DFT results

Crystal & Symmetry & System & measured & Functional & Remark & Cell volume per atom [Å^3/atom] \\
\hline
PbPt$_{2}$S$_{3}$Se$_{3}$ & No. 8 & - & - & rev-vdW-DF2 & - & 22.3 \\
CdAlSbTe & R3m & - & - & DFT-LDA & - & 30.5 \\
Fe$_{3}$Ni$_{4}$ & No. 146 & - & - & GGA-PBEsol & - & 10.8 \\
Ir$_{2}$AlInO$_{8}$ & No. 2 & - & - & GGA-PBEsol & - & 10.8 \\
SrCaFeGeO$_{6}$ & No. 119 & - & - & r²SCAN & - & 11.0 \\
C$_{7}$H$_{6}$BrN$_{3}$O$_{4}$S$_{2}$ & No. 1 & - & - & r2SCAN+D3(BJ) & - & 11.4 \\
Sn7S5Se2 & R-3m & - & - & PET-OMat-S (machine-learned potential) & - & 25.8 \\
Nb$_{3}$Si$_{5}$C$_{8}$ & No. 156 & - & - & PET-OMat-S (machine-learned potential) & - & 12.0 \\
Ti3Ir2PdZnIn2 & Amm2 & - & - & r²SCAN & - & 16.5 \\
Sc3RhGaAl2SnGe & Ima2 & - & - & r²SCAN & - & 18.3 \\
BaVO3 & Cmmm & - & - & GGA-PBEsol & - & 11.8 \\
Y$_{2}$Ag & No. 189 & P = 4 GPa & - & PET-OMAD-S (machine-learned potential) & - & 24.7 \\
ilmenite-type ZnSnO$_{3}$ & No. 148 & uniaxial strain ε = +0.5% along [0001] & - & GGA-PBEsol & - & 11.5 \\
HfTa$_{2}$Pt$_{2}$S$_{10}$ & No. 12 & P = 1.5 GPa & - & r2SCAN+D3(BJ) & - & 19.3 \\
Ga$_{7}$AlTeSe$_{7}$ & No. 156 & uniaxial strain ε = -1% along [1$\bar{1}$00] & - & HSE06+D3 & - & 25.7 \\
NaSn2As2 & R-3m & +1.5% uniaxial strain along [1-100] & unstrained NaSn2As2 (R-3m): volume = 25.55 Å³/atom (diffraction) & GGA-PBEsol & - & 25.6 \\
Mg$_{2}$Pt$_{9}$Ni & No. 123 & - & - & optB86b-vdW & - & 14.9 \\
PbCd$_{3}$S$_{4}$ & No. 9 & - & - & HSE & - & 26.9 \\
Ga2Se3 & P61 & - & Ga2Se3 (Cc): volume = 24.56 Å³/atom (diffraction) & HSE & - & 25.5 \\
Cu$_{3}$Li & No. 221 & - & - & r²SCAN & - & 11.6 \\
CdTe & No. 160 & - & CdTe (F-43m): volume = 34.01 Å³/atom (diffraction) & HSE & - & 35.4 \\
AuCl$_{3}$ & No. 14 & - & volume = 26.81 Å³/atom (diffraction) & r2SCAN+D3(BJ) & - & 25.9 \\
TiW3 & Immm & - & - & r²SCAN & - & 15.9 \\
SnGeC$_{4}$ & No. 8 & - & - & PET-OMAD-S (machine-learned potential) & - & 11.8 \\
CdO & No. 160 & - & CdO (Fm-3m): volume = 12.95 Å³/atom (diffraction) & GGA-PBEsol & - & 16.3 \\
GaAl$_{3}$N$_{4}$ & No. 160 & - & - & PET-OMat-S (machine-learned potential) & - & 10.9 \\
GaAlSTeSe & No. 1 & ordering with P1 symmetry, 36% of pairs unlike & - & GGA-PBEsol & - & 25.9 \\
ZrPdSi & No. 62 & P = 2 GPa & - & GGA-PBEsol & - & 15.9 \\
NbMo$_{4}$Co & No. 216 & - & - & PET-OMat-S (machine-learned potential) & not the ground state & 16.5 \\
InGa$_{6}$N$_{4}$As$_{3}$ & No. 160 & (0001) biaxial strain, ε = -0.5% & - & HSE & - & 16.4 \\
antiperovskite La3InN & Pm-3m & +3% biaxial strain in the (001) plane & unstrained La3InN (Pm-3m): volume = 26.96 Å³/atom (diffraction) & PET-OMat-S (machine-learned potential) & - & 28.4 \\
Ca2Ag & P-62m & - & - & GGA-PBEsol & - & 29.4 \\